Calculated properties

## CaYAl8 in Cmmm, +2.4% uniaxial strain along [010]
PBE results
length of lattice vector a: 5.935 Å
lattice constant b: 11.72 Å
unit-cell parameter c: 5.914 Å
ρ: 2.785 g/cm3
mean nearest-neighbor separation: 2.731 Å
minimum first-shell coordination distance d_min of Y: 3.218 Å

## O2 Ti1 in P6_222, No. 180
PBE results
atomic volume: 20.0 Å3/atom
measured: O2 Ti1 (P42/mnm): volume = 10.41 Å³/atom (diffraction)